First-principles data

## Cu4AlGaS6 (Cm)
r²SCAN results
near-Fermi-level density of states (DOS, window half-width ≈ 0.4 eV): 0.513 states/eV per atom

## cubic Li$_2$RuIn (#216)
LDA results
B$_0$: 88 GPa

## tetragonal Ta$_2$CO (#123)
TM results
cell volume per atom: 11 Å3/atom

## trigonal BaSm$_2$O$_3$ (#164)
LDA results
near-Fermi-level density of states (DOS, window half-width ≈ 0.2 eV): 3.370 states/eV per atom
degree of spin polarisation around E$_F$: 95.73 %
maximum site-projected spin moment: 5.520 Bohr magnetons

## tetragonal Mn$_4$Fe$_3$Ni (#123)
MEAM (force field) results
cell volume per atom: 12 Å3/atom

## fct FePt
r²SCAN results
softest optical mode frequency at q = 0 (negative if unstable): 162.5 1/cm

## orthorhombic ordered CuSn$_{0.5}$Si$_{0.5}$O$_3$ (#25)
r²SCAN results
remark: not the ground state; doubtful: it relaxed to a cell whose proportions differ from the given one's by over 8%
maximum site-projected spin moment: 0.705 Bohr magnetons

## WO3 (Pbcn), at 6 GPa
HSE06 results
softest optical mode frequency at q = 0 (negative if unstable): -64.96 1/cm

## tetragonal AgCdSbO$_4$ (#82)
PBEsol results
remark: without LO-TO splitting
ω$_{max}$(Γ): 682 1/cm

## orthorhombic FrCs$_3$Cl$_4$ (#65)
HSE06 results
enthalpy of formation: -2.1 eV atom⁻¹

## rhombohedral Na$_4$BaSb$_2$ (#166)
r2SCAN+D4 results
enthalpy of formation: -0.8 eV atom⁻¹

## CsSnH (Ama2)
BEEF-vdW results
theoretical lowest direct bandgap: 0.547 eV

## rhombohedral CsScSeTe (#160)
r²SCAN results
enthalpy of formation: -1.6 eV atom⁻¹

## InAlS3 (Cmc21)
r2SCAN+D3(BJ) results
electron effective mass: 0.37 m_0

## monoclinic Pb$_2$Sn$_2$HgSe$_5$ (#8)
LAK results
remark: doubtful
directional harmonic mean hole mass ⟨1/m$_h$*⟩⁻¹: 0.232 m_0

## CdI2-type PdTe$_2$, -2.25% uniaxial strain along [0001]
TM results
cell volume per atom: 24 Å3/atom
observed: unstrained PdTe2 (P-3m1): volume 23.90 Å³/atom (113 K, diffraction)

## tetragonal WTi$_2$Al (#131)
PET-OMAD-S (machine-learned potential) results
cell volume per atom: 16 Å3/atom

## tetragonal ordered Cd$_{0.75}$Zn$_{0.25}$Pt (#139)
HSE06 results
remark: without LO-TO splitting
ω$_{max}$(Γ): 187 1/cm

## orthorhombic V$_5$Cr (#65)
HSEsol results
remark: doubtful: it relaxed to a cell whose proportions differ from the given one's by over 8%
near-Fermi-level density of states (DOS, window half-width ≈ 0.4 eV): 0.754 states/eV per atom

## CrSiTe3 (R-3), +2.4% uniaxial strain along [1-100]
rVV10 results
magnetic moment per atom: 0.6 μB per atom
observed: unstrained CrSiTe3 (R-3): saturation moment per atom 0.572 μB (single crystal, 2 K, SQUID magnetometry)

## Hf4Au4In3Ga (P-43m)
MACE-MPA-0 (machine-learned potential) results
cell volume per atom: 22 Å3/atom

## AlB2N3 (P-4m2), +1.5% biaxial strain in the (001) plane, other dimensions held
r²SCAN results
strain energy: 6.883 meV atom⁻¹
average in-plane normal stress (+ tensile, − compressive): 10.48 GPa

## trigonal NaScS$_2$ (#164)
PET-OMat-S (machine-learned potential) results
remark: without LO-TO splitting
ω$_{max}$(Γ): 347 1/cm

## Ga3Al3P2Sb4 (P3m1), on the lattice of Ga3Al3P2As4
r2SCAN+D3(BJ) results
near-Fermi-level density of states (DOS, window half-width ≈ 0.4 eV): 0.043 states/eV per atom

## hexagonal WRu$_3$ (#194)
r²SCAN results
remark: without LO-TO splitting
ω$_{max}$(Γ): 250 1/cm

## tetragonal CuInSiSe$_4$ (#82)
r²SCAN results
remark: without LO-TO splitting
ω$_{max}$(Γ): 415 1/cm

## tetragonal CoSn$_2$ (#140)
PBEsol results
enthalpy of formation: -0.1 eV atom⁻¹

## trigonal SrSWO$_6$ (#143)
SevenNet-0 (machine-learned potential) results
C$_{11}$: 53.75 GPa
C$_{12}$: 68.56 GPa
C$_{13}$: 27.51 GPa
C$_{33}$: 37.39 GPa
C$_{44}$: 17.18 GPa

## ZnBAlS4 (I-4)
AFQMC results
cohesive energy per atom: 4.232 eV atom⁻¹

## trigonal MgCdZnO$_3$ (#156), -0.75% uniaxial strain along [1-100]
r²SCAN results
cell volume per atom: 13 Å3/atom

## chalcopyrite AgAlSe2 (I-42d)
PET-OMAD-S (machine-learned potential) results
enthalpy of formation: -0.6 eV atom⁻¹

## tetragonal Zr$_4$MoAl$_3$ (#139)
HSE06 results
near-Fermi-level density of states (DOS, window half-width ≈ 0.2 eV): 0.471 states/eV per atom